DFT results

B1 PbSe / optB88-vdW / volume 30.3 Å³ per atom; vs lab value: volume = 28.71 Å³/atom (diffraction)
Zr$_2$NbCN$_2$ (P-3m1, No. 164) / PET-OMat-S (machine-learned potential) / volume 12.0 Å³ per atom
LiNbO3-type MgSiO$_3$, -0.8% uniaxial strain along [1-100] / MACE-MPA-0 (machine-learned potential) / volume 8.6 Å³ per atom; vs lab value: unstrained MgSiO3 (Pbca): volume = 10.43 Å³/atom (diffraction)
ZrTi3Si8 (C222), +1% uniaxial strain along [100] / GGA-PBEsol / volume 14.6 Å³ per atom
cubic PbHfO$_3$, started as Pmmm / SevenNet-l3i5 (machine-learned potential) / volume 14.4 Å³ per atom; vs lab value: PbHfO3 (Pbam): volume = 14.10 Å³/atom (100 K, diffraction)
In5PAs2Sb2 (R3m), at 2 GPa / SevenNet-0 (machine-learned potential) / volume 30.2 Å³ per atom
TiTa$_2$W$_3$ (P2/m, No. 10) / optB88-vdW / volume 16.8 Å³ per atom
BaSrTa2O6 (Amm2) / GGA-PBEsol / volume 13.2 Å³ per atom
6H-SiC (P6$_3$mc, No. 186), at 12 GPa, started as P63mc (form 2) / GGA-PBEsol / volume 9.8 Å³ per atom; vs lab value: SiC (6-layer polytype, P63mc) at ambient pressure: volume = 10.36 Å³/atom (diffraction)
Ti3C2Si (P63/mmc), +0.8% biaxial strain in the (0001) plane / CHGNet 0.3.0 (machine-learned potential) / volume 12.1 Å³ per atom; vs lab value: unstrained Ti3C2Si (P63/mmc): volume = 11.89 Å³/atom (diffraction)
In3GaBi4 (P-43m) / GGA-PBE / volume 38.5 Å³ per atom
CSi7 (P3m1), at 1.5 GPa / GGA-PBEsol / volume 17.2 Å³ per atom
orthorhombic tridymite (SiO$_2$) (C222$_1$, No. 20), +1% uniaxial strain along [010] / Tersoff (force field) / volume 15.7 Å³ per atom; vs lab value: unstrained SiO2 (C2221): volume = 15.08 Å³/atom (diffraction)
Hf3ZrO8 (Pmm2), -1.2% biaxial strain in the (100) plane / MACE-MPA-0 (machine-learned potential) / volume 11.2 Å³ per atom
Hg2STe (P3m1), +2% uniaxial strain along [0001] / GGA-PBE / volume 32.5 Å³ per atom
SnSi7 (P-43m) / GFN1-xTB (tight binding) / volume 23.0 Å³ per atom